Relaxed structures from a DFT study of W on Sb's site in Sb2S3 (Pnma)

They can include metastable forms and reference structures, such as a clean host or a free molecule. Learned potentials proposed many of the starting structures, and made any amorphous part.

A periodic cell (S36Sb23W, charge -2, atomic moments summing to 2.4 μB), relaxed in r2SCAN+rVV10 with forces of up to 0.21 eV/Å left:
60
Lattice="0 0 -11.2231 0 -11.4668 0 -11.522 0 0" pbc="T T T"
Sb -5.824 -6.978 -10.409
Sb -1.823 -6.9 -10.296
Sb -9.612 -6.902 -10.199
S -9.636 -1.564 -10.188
S -1.94 -1.631 -10.169
S -5.798 -1.555 -10.145
S -5.861 -9.287 -9.442
Sb -11.52 -2.729 -8.898
Sb -3.863 -2.66 -8.864
Sb -7.729 -2.636 -8.89
S -9.784 -9.012 -8.829
S -1.668 -8.987 -8.847
S -7.574 -6.26 -8.563
S -3.948 -6.261 -8.631
S -11.491 -6.138 -8.514
S -0.012 -0.647 -7.504
S -7.699 -0.554 -7.437
S -3.838 -0.588 -7.439
Sb -3.78 -8.337 -7.297
W -11.472 -8.187 -7.179
Sb -7.745 -8.386 -7.047
S -1.917 -3.466 -6.646
S -9.604 -3.427 -6.614
S -5.772 -3.431 -6.62
S -1.924 -7.213 -5.962
S -9.605 -7.167 -5.894
S -5.673 -7.089 -5.804
Sb -1.877 -1.169 -5.71
Sb -9.602 -1.032 -5.689
Sb -5.756 -1.176 -5.617
S -11.425 -9.916 -5.357
Sb -11.486 -4.53 -4.878
Sb -7.714 -4.524 -4.893
Sb -3.851 -4.563 -4.826
S -3.86 -10.12 -4.626
S -7.79 -10.033 -4.634
S -3.847 -2.262 -3.896
S -0.017 -2.281 -3.883
S -7.687 -2.242 -3.906
Sb -9.759 -8.961 -3.741
Sb -2.369 -8.349 -3.686
Sb -5.281 -8.308 -3.645
S -9.588 -5.179 -3.132
S -1.918 -5.182 -3.12
S -5.771 -5.143 -3.102
S -9.829 -10.98 -2.009
S -1.922 -10.975 -1.797
S -5.594 -10.897 -1.658
Sb -9.58 -3.18 -1.559
Sb -5.743 -3.162 -1.514
Sb -1.906 -3.182 -1.51
S -7.811 -8.05 -0.836
S -3.652 -8.07 -0.655
S -11.515 -7.995 -0.733
S -11.489 -4.368 -0.373
Sb -11.512 -10.431 -0.287
S -3.834 -4.358 -0.325
S -7.663 -4.338 -0.327
Sb -3.71 -10.455 -0.07
Sb -7.435 -10.318 -0.045

A periodic cell (S36Sb23W, atomic moments summing to 0.8 μB), relaxed in r2SCAN+rVV10 with forces of up to 0.15 eV/Å left:
60
Lattice="0 0 -11.2231 0 -11.4668 0 -11.522 0 0" pbc="T T T"
Sb -9.505 -7.108 -10.595
Sb -5.676 -6.948 -10.588
S -9.615 -1.513 -10.15
S -5.757 -1.433 -10.169
S -1.932 -1.489 -10.119
Sb -1.738 -6.994 -10.034
S -5.54 -9.337 -9.907
S -9.549 -9.346 -9.577
S -7.473 -6.466 -8.864
Sb -3.851 -2.563 -8.889
Sb -0.021 -2.639 -8.856
Sb -7.683 -2.55 -8.88
S -4.028 -6.29 -8.656
S -1.536 -9.037 -8.566
S -11.359 -6.253 -8.56
S -11.506 -0.599 -7.42
S -7.672 -0.53 -7.383
S -3.854 -0.526 -7.36
Sb -7.283 -8.419 -7.194
Sb -4.287 -8.302 -7.109
W -0.287 -7.929 -6.86
S -9.57 -3.441 -6.606
S -1.92 -3.425 -6.604
S -5.767 -3.42 -6.543
S -9.728 -7.102 -5.965
S -1.973 -7.045 -5.853
S -5.907 -6.993 -5.676
Sb -9.612 -1.17 -5.643
Sb -1.904 -1.153 -5.645
Sb -5.749 -1.143 -5.602
S -11.435 -9.75 -5.33
Sb -11.485 -4.532 -4.785
Sb -7.649 -4.497 -4.794
Sb -3.836 -4.501 -4.788
S -7.726 -9.969 -4.617
S -3.932 -9.913 -4.595
Sb -9.704 -8.601 -3.891
S -11.509 -2.256 -3.84
S -7.699 -2.237 -3.804
S -3.818 -2.23 -3.848
Sb -5.833 -8.838 -3.338
Sb -2.026 -8.926 -3.221
S -9.599 -5.202 -3.053
S -1.911 -5.193 -3.061
S -5.73 -5.155 -3.044
S -1.714 -11.084 -2.143
S -5.853 -11.047 -1.999
S -9.719 -10.933 -1.889
Sb -9.589 -3.192 -1.511
Sb -5.722 -3.161 -1.494
Sb -1.886 -3.217 -1.486
S -3.634 -8.231 -1.322
S -7.757 -8.071 -1.088
S -0.108 -8.041 -0.865
Sb -4.028 -10.503 -0.374
S -11.504 -4.354 -0.272
S -7.635 -4.301 -0.281
Sb -11.492 -10.421 -0.234
S -3.801 -4.314 -0.25
Sb -7.864 -10.393 -0.144

A periodic cell (S36Sb23W, atomic moments summing to 2.4 μB), relaxed in r2SCAN+rVV10 with forces of up to 0.13 eV/Å left:
60
Lattice="0 0 -11.2231 0 -11.4668 0 -11.522 0 0" pbc="T T T"
Sb -3.887 -10.286 -11.222
Sb -11.516 -10.223 -11.174
Sb -5.743 -6.889 -10.414
Sb -9.566 -6.78 -10.42
Sb -1.914 -6.773 -10.431
S -9.633 -1.454 -10.21
S -5.796 -1.464 -10.204
S -1.958 -1.457 -10.202
S -5.756 -9.154 -9.437
S -9.807 -8.974 -9.186
S -1.694 -8.964 -9.185
Sb -7.723 -2.55 -8.934
Sb -3.858 -2.554 -8.926
Sb -0.028 -2.537 -8.935
S -11.508 -6.11 -8.707
S -7.668 -6.221 -8.626
S -3.839 -6.21 -8.642
W -11.506 -8.108 -7.53
S -7.705 -0.54 -7.408
S -3.865 -0.538 -7.409
S -0.019 -0.515 -7.409
Sb -7.714 -8.313 -7.193
Sb -3.767 -8.294 -7.202
S -9.618 -3.459 -6.669
S -5.775 -3.469 -6.656
S -1.932 -3.458 -6.679
S -9.749 -7.447 -5.979
S -1.744 -7.401 -5.999
S -5.741 -7.233 -5.848
Sb -9.638 -1.205 -5.661
Sb -5.788 -1.203 -5.67
Sb -1.941 -1.207 -5.667
Sb -7.691 -4.598 -4.92
Sb -3.852 -4.593 -4.918
Sb -0.014 -4.631 -4.917
S -0.007 -10.168 -4.464
S -7.655 -10.061 -4.496
S -3.878 -10.069 -4.511
S -7.702 -2.332 -3.923
S -3.852 -2.325 -3.928
S -0.016 -2.349 -3.937
Sb -5.765 -8.807 -3.451
Sb -1.889 -8.952 -3.326
Sb -9.647 -8.939 -3.316
S -9.612 -5.244 -3.162
S -5.765 -5.198 -3.155
S -1.925 -5.236 -3.155
S -9.579 -10.917 -1.698
S -5.744 -10.88 -1.684
S -1.943 -10.909 -1.69
Sb -9.595 -3.219 -1.641
Sb -5.758 -3.196 -1.604
Sb -1.918 -3.215 -1.631
S -11.516 -7.978 -0.964
S -7.732 -7.992 -0.877
S -3.776 -7.981 -0.853
S -11.516 -4.301 -0.372
S -7.676 -4.322 -0.363
S -3.832 -4.32 -0.357
Sb -7.616 -10.293 -0.021

A periodic cell (S36Sb23W, charge +2, atomic moments summing to 0.8 μB), relaxed in r2SCAN+rVV10 with forces of up to 0.17 eV/Å left:
60
Lattice="0 0 -11.2231 0 -11.4668 0 -11.522 0 0" pbc="T T T"
Sb -11.515 -10.278 -11.217
Sb -3.922 -10.345 -11.209
Sb -9.437 -6.857 -10.542
Sb -2.091 -6.835 -10.531
Sb -5.761 -6.848 -10.34
S -5.792 -1.457 -10.195
S -9.619 -1.399 -10.207
S -1.968 -1.411 -10.203
S -5.752 -9.149 -9.406
S -9.863 -8.95 -9.166
S -1.64 -8.941 -9.153
Sb -7.721 -2.52 -8.909
Sb -3.854 -2.527 -8.903
Sb -0.027 -2.425 -8.927
S -11.497 -5.803 -8.655
S -7.673 -6.269 -8.618
S -3.844 -6.253 -8.62
W -11.51 -7.748 -7.728
S -7.705 -0.522 -7.375
S -3.86 -0.523 -7.38
S -0.017 -0.448 -7.361
Sb -7.71 -8.435 -7.271
Sb -3.767 -8.408 -7.257
S -5.774 -3.454 -6.655
S -9.611 -3.437 -6.651
S -1.928 -3.441 -6.665
S -9.855 -7.599 -6.103
S -1.647 -7.517 -6.109
S -5.743 -7.289 -5.918
Sb -1.939 -1.196 -5.651
Sb -9.627 -1.187 -5.641
Sb -5.782 -1.205 -5.623
Sb -7.697 -4.582 -4.936
Sb -3.839 -4.579 -4.927
Sb -0.001 -4.614 -4.871
S -7.677 -10.02 -4.528
S -3.863 -10.024 -4.536
S -0.01 -10.202 -4.336
S -0.014 -2.353 -3.891
S -7.676 -2.346 -3.894
S -3.873 -2.344 -3.893
Sb -5.768 -8.693 -3.609
Sb -9.66 -8.958 -3.244
Sb -1.886 -8.97 -3.245
S -9.602 -5.26 -3.159
S -5.764 -5.262 -3.174
S -1.924 -5.257 -3.159
S -9.536 -10.943 -1.686
S -1.982 -10.935 -1.677
S -5.745 -10.839 -1.677
Sb -5.755 -3.312 -1.603
Sb -9.604 -3.235 -1.635
Sb -1.912 -3.235 -1.634
S -11.515 -8.013 -0.977
S -7.718 -7.989 -0.849
S -3.796 -7.983 -0.829
S -11.515 -4.285 -0.37
S -7.71 -4.366 -0.312
S -3.788 -4.383 -0.316
Sb -7.582 -10.357 -0.012

A periodic cell (S36Sb23W, charge -4, atomic moments summing to 1.1 μB), relaxed in r2SCAN+rVV10 with forces of up to 0.15 eV/Å left:
60
Lattice="0 0 -11.2231 0 -11.4668 0 -11.522 0 0" pbc="T T T"
Sb -0.072 -10.286 -11.18
Sb -3.968 -10.175 -11.186
Sb -2.056 -6.652 -10.501
Sb -5.838 -6.964 -10.278
S -1.923 -1.571 -10.26
Sb -9.732 -6.875 -10.188
S -9.619 -1.609 -10.223
S -5.771 -1.549 -10.166
S -5.645 -9.284 -9.37
S -1.722 -9.039 -9.399
Sb -0.015 -2.799 -9.007
S -10.035 -9.042 -8.935
Sb -7.681 -2.66 -8.903
Sb -3.815 -2.662 -8.919
S -3.745 -6.236 -8.644
S -0.209 -6.218 -8.636
S -7.67 -6.338 -8.479
S -0.013 -0.736 -7.61
S -7.687 -0.572 -7.492
S -3.79 -0.534 -7.499
W -0.427 -8.292 -7.388
Sb -3.215 -8.28 -7.03
Sb -7.941 -8.392 -6.925
S -9.617 -3.467 -6.734
S -1.927 -3.533 -6.688
S -5.7 -3.42 -6.695
S -10.002 -7.418 -5.948
Sb -1.822 -1.078 -5.828
S -0.525 -10.122 -5.67
S -1.661 -6.99 -5.688
Sb -9.542 -1.193 -5.735
S -6.193 -7.147 -5.637
Sb -5.687 -1.089 -5.647
Sb -7.583 -4.603 -4.907
Sb -11.474 -4.535 -4.885
Sb -3.774 -4.509 -4.939
S -7.838 -10.121 -4.555
S -4.101 -10.104 -4.603
S -7.697 -2.225 -4.015
S -11.454 -2.258 -3.89
S -3.875 -2.26 -3.915
Sb -5.92 -8.815 -3.675
Sb -1.277 -8.972 -3.549
S -9.525 -5.22 -3.157
S -1.909 -5.131 -3.153
Sb -9.816 -8.726 -3.121
S -5.789 -5.114 -3.129
S -1.684 -10.891 -1.878
S -9.589 -10.861 -1.761
S -5.841 -10.924 -1.586
Sb -9.492 -3.2 -1.605
Sb -5.81 -3.1 -1.583
Sb -1.897 -3.115 -1.613
S -11.365 -7.97 -0.865
S -3.85 -7.931 -0.897
S -7.765 -8.008 -0.622
S -11.478 -4.325 -0.465
S -3.816 -4.291 -0.398
S -7.635 -4.391 -0.312
Sb -7.682 -10.367 -0.003

A periodic cell (S36Sb23W, charge +3), relaxed in r2SCAN+rVV10 with forces of up to 0.15 eV/Å left:
60
Lattice="0 0 -11.2231 0 -11.4668 0 -11.522 0 0" pbc="T T T"
Sb -7.477 -10.265 -11.209
S -10.449 -0.759 -10.551
Sb -5.467 -6.965 -10.547
Sb -9.338 -6.823 -10.434
Sb -1.614 -7.016 -10.344
S -2.284 -1.447 -10.158
S -5.927 -1.5 -10.08
S -1.452 -9.468 -9.713
S -9.588 -9.225 -9.731
S -5.583 -9.27 -9.538
Sb -0.232 -2.218 -8.985
Sb -4.042 -2.647 -8.866
S -3.516 -6.469 -8.725
S -7.544 -6.323 -8.723
S -11.348 -6.303 -8.641
Sb -7.755 -2.477 -8.641
S -4.032 -0.57 -7.343
S -7.963 -0.399 -7.341
S -0.219 -0.413 -7.27
Sb -7.518 -8.346 -7.172
Sb -3.659 -8.482 -7.075
Sb -11.318 -8.368 -7.1
S -6.162 -3.348 -6.821
S -2.043 -3.445 -6.643
S -9.797 -3.453 -6.538
S -5.556 -7.248 -6.021
S -9.421 -7.207 -5.9
S -1.751 -7.301 -5.825
Sb -2.181 -1.203 -5.612
Sb -5.988 -1.138 -5.627
Sb -9.851 -1.192 -5.514
Sb -0.217 -4.506 -4.925
Sb -7.952 -4.544 -4.805
Sb -4.014 -4.611 -4.698
S -11.334 -10.016 -4.564
S -7.521 -9.99 -4.507
S -3.661 -10.03 -4.485
S -4.131 -2.285 -3.934
S -7.845 -2.29 -3.807
S -0.2 -2.303 -3.803
Sb -1.717 -8.885 -3.361
Sb -9.423 -8.838 -3.341
Sb -5.602 -8.889 -3.185
S -9.783 -5.202 -3.095
S -2.143 -5.189 -3.087
S -5.913 -5.249 -3.034
S -5.583 -10.958 -1.735
S -9.568 -10.798 -1.732
S -1.504 -10.859 -1.587
Sb -9.788 -3.174 -1.626
Sb -5.934 -3.248 -1.485
Sb -2.107 -3.167 -1.489
S -11.258 -8.038 -1.12
S -7.478 -7.992 -1.005
S -3.666 -8.021 -1.02
S -7.894 -4.256 -0.256
S -0.2 -4.246 -0.293
W -11.278 -10.097 -0.165
S -3.973 -4.343 -0.219
Sb -3.647 -10.293 -0.016

A periodic cell (S36Sb23W, charge +3), relaxed in r2SCAN+rVV10 with forces of up to 0.15 eV/Å left:
60
Lattice="0 0 -11.2231 0 -11.4668 0 -11.522 0 0" pbc="T T T"
Sb -5.983 -6.992 -10.532
S -1.056 -0.706 -10.529
Sb -9.844 -7.035 -10.416
Sb -2.123 -6.862 -10.429
S -5.717 -1.554 -10.061
S -9.331 -1.489 -10.11
S -10.01 -9.491 -9.732
S -1.889 -9.227 -9.68
S -5.936 -9.301 -9.532
Sb -11.346 -2.278 -8.897
Sb -7.58 -2.712 -8.849
S -7.97 -6.463 -8.746
S -3.971 -6.375 -8.717
S -0.109 -6.314 -8.665
Sb -3.881 -2.535 -8.616
S -7.574 -0.61 -7.339
S -3.654 -0.453 -7.35
S -11.42 -0.418 -7.251
Sb -7.815 -8.447 -7.114
Sb -3.952 -8.379 -7.142
Sb -0.14 -8.353 -7.13
S -5.45 -3.384 -6.776
S -9.61 -3.424 -6.694
S -1.812 -3.468 -6.503
S -5.912 -7.258 -6.009
S -2.038 -7.203 -5.934
S -9.707 -7.297 -5.808
Sb -9.447 -1.2 -5.609
Sb -5.663 -1.158 -5.62
Sb -1.775 -1.2 -5.482
Sb -11.378 -4.523 -4.909
Sb -3.634 -4.577 -4.801
S -0.185 -10.019 -4.556
Sb -7.571 -4.669 -4.648
S -7.849 -10.065 -4.469
S -3.964 -10.007 -4.52
S -7.494 -2.317 -3.97
S -11.396 -2.31 -3.811
S -3.76 -2.338 -3.772
Sb -9.797 -8.897 -3.375
Sb -2.085 -8.817 -3.325
Sb -5.903 -8.936 -3.203
S -9.456 -5.212 -3.052
S -1.786 -5.219 -3.083
S -5.687 -5.276 -3.021
S -5.856 -10.992 -1.732
S -1.949 -10.798 -1.744
S -10.009 -10.934 -1.591
Sb -1.798 -3.177 -1.631
Sb -5.657 -3.252 -1.477
Sb -9.471 -3.206 -1.423
S -0.208 -8.077 -1.086
S -7.812 -8.055 -1.012
S -3.992 -8.036 -0.983
S -11.393 -4.28 -0.271
S -3.696 -4.242 -0.284
W -0.119 -10.179 -0.158
S -7.593 -4.4 -0.193
Sb -7.726 -10.31 -0.006
Sb -3.882 -10.316 -0.001

A periodic cell (S36Sb23W, charge -3, atomic moments summing to 1.8 μB), relaxed in r2SCAN+rVV10 with forces of up to 0.22 eV/Å left:
60
Lattice="0 0 -11.2231 0 -11.4668 0 -11.522 0 0" pbc="T T T"
Sb -3.531 -10.352 -11.201
S -10.545 -0.884 -10.812
Sb -1.795 -6.743 -10.659
Sb -9.53 -6.874 -10.611
Sb -5.603 -6.998 -10.525
S -2.336 -1.489 -10.198
S -6.071 -1.511 -10.06
S -1.532 -9.348 -9.814
S -9.653 -9.22 -9.746
S -5.692 -9.232 -9.492
Sb -4.104 -2.685 -9.021
Sb -11.082 -2.449 -9.016
S -3.667 -6.415 -8.786
S -7.65 -6.339 -8.792
S -11.448 -6.247 -8.828
Sb -7.987 -2.798 -8.707
Sb -11.425 -8.265 -7.288
Sb -7.592 -8.323 -7.26
S -7.813 -0.685 -7.315
S -3.936 -0.662 -7.336
S -11.447 -0.585 -7.306
Sb -3.733 -8.381 -7.208
S -1.961 -3.566 -6.485
S -5.807 -3.553 -6.4
S -9.627 -3.529 -6.354
S -9.513 -7.17 -6.028
S -5.644 -7.241 -6.043
S -1.83 -7.195 -6
Sb -5.798 -1.255 -5.559
Sb -2.013 -1.282 -5.642
Sb -9.65 -1.194 -5.507
Sb -7.759 -4.62 -4.689
Sb -3.887 -4.585 -4.673
S -7.631 -9.979 -4.614
S -11.456 -9.947 -4.582
Sb -0.151 -4.619 -4.634
S -3.72 -10.058 -4.533
S -3.877 -2.266 -3.777
S -7.695 -2.344 -3.709
S -0.078 -2.314 -3.729
Sb -9.528 -8.815 -3.354
Sb -5.678 -9.004 -3.257
Sb -1.831 -8.889 -3.284
S -9.662 -5.211 -2.956
S -5.782 -5.184 -2.899
S -1.994 -5.167 -2.898
S -5.694 -11.019 -1.82
S -9.586 -10.785 -1.829
S -1.636 -10.882 -1.672
Sb -9.701 -3.049 -1.588
Sb -5.882 -3.098 -1.425
Sb -1.998 -3.012 -1.243
S -7.547 -8.049 -1.07
S -11.457 -7.915 -1.104
S -3.755 -8.038 -1.038
S -3.908 -4.314 -0.189
S -11.507 -4.222 -0.225
S -7.802 -4.198 -0.227
Sb -7.627 -10.36 -0.13
W -11.345 -10.135 -0.134

A periodic cell (S36Sb23W, charge -3), relaxed in r2SCAN+rVV10 with forces of up to 0.21 eV/Å left:
60
Lattice="0 0 -11.2231 0 -11.4668 0 -11.522 0 0" pbc="T T T"
S -10.692 -0.844 -10.838
Sb -1.777 -6.844 -10.669
Sb -9.509 -6.897 -10.63
Sb -5.593 -6.993 -10.499
S -2.361 -1.476 -10.174
S -6.075 -1.494 -10.047
S -1.52 -9.363 -9.845
S -9.654 -9.25 -9.799
S -5.677 -9.23 -9.482
Sb -4.116 -2.685 -9.01
Sb -11.158 -2.45 -8.988
S -3.62 -6.423 -8.764
S -11.426 -6.277 -8.831
S -7.665 -6.346 -8.807
Sb -8.015 -2.749 -8.722
Sb -11.381 -8.258 -7.279
S -7.823 -0.669 -7.302
S -3.937 -0.675 -7.307
S -11.471 -0.574 -7.294
Sb -3.746 -8.371 -7.197
Sb -7.652 -8.307 -7.23
S -1.951 -3.57 -6.468
S -5.818 -3.565 -6.394
S -9.634 -3.522 -6.352
S -5.657 -7.245 -6.031
S -9.511 -7.125 -6.016
S -1.837 -7.241 -5.937
Sb -2.006 -1.281 -5.626
Sb -5.784 -1.275 -5.531
Sb -9.653 -1.185 -5.511
Sb -7.753 -4.619 -4.684
Sb -3.881 -4.606 -4.665
S -11.428 -9.968 -4.571
S -7.663 -9.998 -4.62
Sb -0.146 -4.608 -4.64
S -3.714 -10.095 -4.54
S -3.884 -2.275 -3.763
S -7.693 -2.348 -3.68
S -0.07 -2.315 -3.703
Sb -5.678 -8.988 -3.355
Sb -1.845 -8.864 -3.378
Sb -9.523 -8.827 -3.368
S -9.66 -5.217 -2.945
S -5.78 -5.199 -2.901
S -1.993 -5.149 -2.882
S -5.678 -10.993 -1.868
S -9.574 -10.767 -1.811
S -1.626 -10.818 -1.674
Sb -9.67 -3.064 -1.605
Sb -5.864 -3.112 -1.436
Sb -1.994 -3.005 -1.265
S -7.503 -8.019 -1.055
S -11.442 -7.933 -1.097
S -3.764 -8.021 -1.019
Sb -7.567 -10.343 -0.172
W -11.334 -10.18 -0.152
S -3.91 -4.302 -0.191
S -11.491 -4.178 -0.201
S -7.777 -4.218 -0.231
Sb -3.564 -10.336 -0.006

A periodic cell (S72Sb47W, charge -3, atomic moments summing to 1.8 μB), relaxed in r2SCAN+rVV10:
120
Lattice="0 11.4668 -11.2231 0 -11.4668 -11.2231 -11.522 0 -11.2231" pbc="T T T"
Sb -10.996 2.627 -29.251
Sb -9.575 -1.141 -28.106
S -7.756 1.449 -26.961
S -11.457 1.477 -26.99
S -7.619 -2.279 -26.364
S -11.519 -2.264 -26.307
S -9.562 -5.149 -25.568
Sb -9.529 2.603 -25.526
S -9.576 6.306 -25.504
S -5.789 0.46 -24.276
S -9.586 0.517 -24.198
Sb -5.733 -3.185 -24.072
Sb -9.536 -3.098 -24.066
S -7.643 3.425 -23.486
S -11.465 3.482 -23.423
S -7.662 -4.251 -22.793
S -11.519 7.215 -22.778
S -7.675 7.239 -22.736
W -11.435 -9.915 -22.588
Sb -7.492 1.151 -22.511
Sb -3.475 1.212 -22.389
Sb -9.609 4.547 -21.695
Sb -9.592 -6.679 -21.596
Sb -5.61 4.571 -21.598
S -9.585 -1.464 -21.437
S -1.934 -1.469 -21.379
S -5.757 -1.445 -21.397
S -9.633 10.069 -21.39
S -9.709 -9.194 -21.058
S -1.586 2.171 -21.026
S -9.554 2.343 -20.652
S -5.633 2.276 -20.741
Sb -7.675 -2.576 -20.193
Sb -3.839 -2.559 -20.113
Sb -11.514 8.927 -20.111
Sb -7.676 8.95 -20.127
S -11.521 5.248 -19.966
S -7.557 5.231 -19.953
S -7.744 -6.361 -19.897
S -3.867 -6.259 -19.904
S -11.413 -6.229 -19.924
S -3.714 5.203 -19.895
S -11.515 -0.575 -18.666
S -7.691 -0.552 -18.642
S -3.85 -0.534 -18.604
S -0.008 -0.516 -18.59
S -7.667 10.974 -18.609
Sb -11.46 3.222 -18.458
Sb -7.623 3.183 -18.486
Sb -3.73 3.199 -18.221
Sb -8.059 -8.772 -17.952
S -9.589 8.052 -17.859
S -5.733 8.061 -17.917
S -9.607 -3.465 -17.833
S -5.77 -3.451 -17.814
S -1.917 -3.428 -17.843
S -9.524 4.302 -17.211
S -5.728 4.28 -17.17
S -1.807 -7.107 -17.137
S -9.583 -7.054 -16.992
S -5.517 -7.064 -16.908
Sb -9.608 -1.158 -16.92
S -2.087 4.387 -16.899
Sb -5.785 -1.171 -16.835
Sb -1.981 -1.177 -16.818
Sb -5.678 10.28 -16.847
Sb -7.691 -4.553 -16.069
Sb -3.929 -4.604 -16.063
Sb -11.503 -4.536 -16.079
Sb -0.042 -4.535 -16.056
Sb -7.673 6.915 -16.102
Sb -3.771 6.855 -16.083
S -11.462 1.447 -15.819
S -7.665 1.435 -15.755
S -3.769 1.45 -15.799
S -3.722 -10.04 -15.685
S -11.499 -2.278 -15.083
S -7.693 -2.263 -15.124
S -3.869 -2.251 -15.105
S -3.825 9.19 -15.115
Sb -1.976 2.693 -14.615
Sb -1.798 -8.862 -14.482
Sb -9.578 2.516 -14.49
Sb -5.791 2.549 -14.425
Sb -5.531 -8.873 -14.332
S -1.911 -5.167 -14.301
S -5.768 -5.139 -14.274
S -5.757 6.245 -14.332
S -1.924 6.312 -14.296
S -5.688 0.493 -13.04
S -1.84 0.58 -13.029
S -1.621 -10.865 -12.887
S -9.705 0.584 -12.886
Sb -9.603 -3.123 -12.79
Sb -5.787 -3.093 -12.76
Sb -1.935 -3.102 -12.829
Sb -1.924 8.344 -12.777
S -3.797 -8.097 -12.383
S -0.005 -7.859 -12.328
S -7.584 3.401 -12.339
S -3.81 3.455 -12.278
S -0.009 -4.187 -11.562
S -3.829 -4.224 -11.535
S -3.828 7.202 -11.54
Sb -3.864 1.204 -11.276
Sb -0.052 1.187 -11.263
Sb -7.722 1.2 -11.215
Sb -1.711 -6.375 -10.403
Sb -2.022 4.57 -10.444
Sb -5.889 4.567 -10.339
S -1.896 -1.416 -10.212
S -5.731 -1.431 -10.149
S -5.764 2.248 -9.524
S -1.917 2.302 -9.508
Sb -0.012 -2.626 -9.023
Sb -3.8 -2.575 -8.939
S -3.774 -0.537 -7.407
Sb -3.84 3.268 -6.971
S -1.883 -3.471 -6.597
Sb -1.885 -1.166 -5.671

A periodic cell (S72Sb47W, charge -3, atomic moments summing to 1.8 μB), relaxed in r2SCAN+rVV10 with forces of up to 0.10 eV/Å left:
120
Lattice="0 11.4668 -11.2231 0 -11.4668 -11.2231 -11.522 0 -11.2231" pbc="T T T"
S -11.433 -0.564 -29.697
Sb -9.637 -1.112 -27.972
S -11.52 1.45 -26.992
S -7.747 1.46 -27.024
S -7.617 -2.412 -26.092
Sb -9.615 2.528 -25.731
Sb -5.762 2.495 -25.613
S -9.639 -5.252 -25.427
S -9.683 6.267 -25.438
S -5.822 0.427 -24.231
S -9.618 0.517 -24.196
Sb -9.615 -3.2 -23.996
Sb -5.787 -3.203 -24.004
S -11.503 -7.936 -23.531
S -7.659 3.4 -23.437
S -7.685 -4.283 -22.708
W -11.428 -10.14 -22.559
S -7.853 7.345 -22.645
Sb -7.585 1.118 -22.485
Sb -3.557 1.121 -22.389
S -10.495 10.601 -21.96
Sb -9.658 -6.891 -21.919
Sb -5.672 4.471 -21.785
Sb -9.611 4.584 -21.587
S -2.267 -1.439 -21.46
S -5.877 -1.45 -21.35
S -9.658 -1.453 -21.316
S -9.746 -9.198 -20.958
S -1.598 2.063 -21.015
S -5.739 2.271 -20.685
S -9.61 2.317 -20.627
Sb -3.964 -2.635 -20.202
Sb -11.172 9.046 -20.196
Sb -7.768 -2.554 -20.068
S -7.74 -6.336 -19.96
S -3.747 5.098 -19.99
S -3.887 -6.292 -19.902
S -7.675 5.228 -19.934
Sb -8.215 8.64 -19.729
S -3.854 -0.624 -18.559
S -7.686 -0.527 -18.563
S -7.862 10.832 -18.587
Sb -7.665 3.174 -18.484
Sb -7.715 -8.3 -18.363
Sb -3.782 3.128 -18.398
Sb -0.001 3.198 -18.447
S -9.685 -3.393 -17.842
S -1.954 -3.552 -17.709
S -5.837 -3.481 -17.715
S -5.803 7.919 -17.706
S -9.539 7.959 -17.558
S -9.644 -7.149 -17.182
S -9.582 4.284 -17.182
S -5.664 4.258 -17.219
S -1.89 4.288 -17.156
S -5.818 -7.213 -17.138
S -1.964 -7.185 -17.147
Sb -2.002 -1.295 -16.76
Sb -9.632 -1.196 -16.752
Sb -5.786 -1.168 -16.845
Sb -5.745 10.171 -16.762
Sb -4.019 -4.577 -15.97
Sb -0.225 -4.65 -15.908
Sb -7.731 -4.576 -15.915
Sb -7.682 6.82 -15.925
Sb -3.826 6.87 -15.943
S -3.809 1.432 -15.767
S -11.52 1.504 -15.775
S -7.661 1.493 -15.787
S -3.835 -10.063 -15.688
S -7.802 -2.245 -15.062
S -0.053 -2.37 -14.981
S -3.891 -2.285 -15.039
S -3.885 9.194 -15.049
Sb -9.599 2.685 -14.57
Sb -1.921 -8.907 -14.504
Sb -1.91 2.528 -14.453
Sb -5.74 2.552 -14.543
S -2.044 -5.251 -14.191
S -5.896 -5.114 -14.212
S -5.676 6.181 -14.173
S -1.921 6.336 -14.216
S -9.665 0.682 -13.051
S -1.902 0.492 -12.971
S -5.762 0.55 -13.002
S -1.696 -10.887 -12.88
Sb -9.723 -3.07 -12.796
Sb -1.998 -3.182 -12.666
Sb -5.906 -2.907 -12.413
Sb -1.968 8.459 -12.44
S -3.864 -8.057 -12.272
S -7.674 3.434 -12.247
S -3.829 3.42 -12.202
S -0.028 3.427 -12.194
S -3.922 -4.314 -11.462
S -0.061 -4.275 -11.47
S -3.818 7.125 -11.412
S -0.009 7.211 -11.445
Sb -7.829 1.118 -11.301
Sb -3.931 1.146 -11.197
Sb -0.016 1.156 -11.239
Sb -1.869 -6.67 -10.539
Sb -1.983 4.528 -10.475
Sb -5.838 4.538 -10.405
S -5.739 -1.464 -10.179
S -1.978 -1.47 -10.147
S -5.797 2.244 -9.48
S -1.942 2.289 -9.425
Sb -3.914 -2.599 -8.951
S -0.017 -6.257 -8.78
Sb -0.052 -2.557 -8.802
S -0.009 5.248 -8.688
S -3.947 -0.584 -7.352
S -0.104 -0.491 -7.376
Sb -3.869 3.159 -7.18
Sb -0.004 3.2 -7.217
S -1.959 -3.451 -6.552
Sb -1.954 -1.159 -5.652
Sb -0.088 -4.554 -4.726
S -0.041 -2.235 -3.841
